| Formula | Symmetry | System | observed | Functional | Remark | Result |
|---|---|---|---|---|---|---|
| BaSr3O3 | Ima2 | - | - | SevenNet-l3i5 (machine-learned potential) | - | speed of sound (shear waves, polycrystal) 1.751 km/s; Debye temperature from elastic wave velocities 193.1 K |
| Hf5Bi4 | I4/m | ε_biax = -1.6% in the (001) plane | - | HSE06 hybrid DFT | - | average volume per atom 25.6 A^3/atom |
| Co2NiCu | P2_1/m | - | - | DFT (PBEsol) | - | compression modulus 217 GPa |
| fluorite-type TiH2 | - | - | - | DFT (PBEsol) | - | lowest optical phonon frequency at Γ (imaginary shown as negative) 1162 1/cm |
| D022 NbPd3 | I4/mmm | -1.2% biaxial strain in the (001) plane | unstrained NbPd3 (I4/mmm): volume 15.01 Å³/atom (diffraction) | r2SCAN meta-GGA | - | average volume per atom 15.1 A^3/atom |
| Cs2RbTl3I6 | C2/m | ε_biax = -2.4% in the (001) plane | - | optB88-vdW | - | computed smallest direct gap 3.134 eV |
| La2Pd3CuGa4 | P-4m2 | ε_[100] = -0.8%, uniaxial | - | PET-OMAD-S (machine-learned potential) | - | strain energy 0.098 meV per atom; stress along the uniaxial loading direction (positive for tension) -0.223 GPa |
| Ga4B3As7 | R3m | ε_biax = +1% in the (0001) plane | - | GW (G0W0@r2SCAN) | - | computed smallest direct gap 0.881 eV |
| Cu3Ga3Se4Te2 | Cm | - | - | r2SCAN+D3(BJ) | - | formation energy per atom -0.27 eV per atom |
| MnAgIn2Te4 | I-42m | ε_biax = +1.5% in the (001) plane | - | PBEsol+DMFT | - | computed E_gap 0.00 eV |
| CoNiCu | P3m1 | at 8 GPa | - | DFT (PBEsol) | - | length of lattice vector a 2.434 angstrom; c 6.024 angstrom; mass per unit volume 9.734 g/cm^3; ⟨d_NN⟩ 2.409 angstrom; minimum distance from Co to its nearest neighbors 2.396 angstrom; largest Co–ligand distance in the first coordination shell 2.482 angstrom |
| Ti2IrPtCu2Al2 | P-4m2 | - | - | HSE06 hybrid DFT | - | N(E) within ~0.2 eV of E_F 0.449 states/eV per atom |
| VFeCoNi | Pmmm | - | - | DFT (PBEsol) | doubtful | average volume per atom 10.7 A^3/atom |
| Ba4SbTe2I | Cmme | - | - | DFT (PBEsol) | doubtful: it relaxed to a cell whose proportions differ from the given one's by over 8% | formation energy per atom -1.62 eV per atom |
| Zr6MnSn2 | P-62m | at 4 GPa | - | DFT (PBEsol) | - | average volume per atom 20.1 A^3/atom |
| Ti3Mo5 | Im-3m | - | - | DFT (PBEsol) | - | compression modulus 209 GPa |
| CaLaPd2Si4 | Amm2 | - | - | DFT (PBEsol) | - | Debye temperature from elastic wave velocities 361.4 K |
| Cs2UO2Cl4 | C2/m | ε_biax = +0.75% in the (001) plane | - | HSE06 hybrid DFT | doubtful | conduction-band effective mass 7.74 m_0 |
| Hf2ZrVSe8 | C2/m | - | - | PET-OMat-S (machine-learned potential) | doubtful: it includes the strain energy of another functional's geometry | formation energy per atom -1.13 eV per atom |
| C4H9NO2Se | P-1 | in the unit cell of C4H9NO2S | - | GW (G0W0@PBEsol) | - | computed smallest direct gap 6.779 eV |
| HfFe2Pd9 | P4/mmm | -1% biaxial strain in the (110) plane | - | DFT (PBEsol) | - | length of lattice vector a 3.879 angstrom; c 11.48 angstrom; mass per unit volume 12.00 g/cm^3; ⟨d_NN⟩ 2.695 angstrom; minimum distance from Fe to its nearest neighbors 2.680 angstrom; largest Fe–ligand distance in the first coordination shell 2.769 angstrom |
| Co2PdPtNi8 | C2/m | - | - | r2SCAN meta-GGA | - | N(E) within ~0.4 eV of E_F 1.027 states/eV per atom; DOS spin polarization near E_F -72.83 %; maximum local spin moment 2.064 μB |
| ordered In0.5Ga0.5P | P3m1 | - | - | PET-OMat-S (machine-learned potential) | - | lowest optical phonon frequency at Γ (imaginary shown as negative) 60.22 1/cm |
| La2NiSnO6 | P4/mmm | pressure: 1.5 GPa | - | r2SCAN meta-GGA | - | ΔV/V_0 -0.836 % |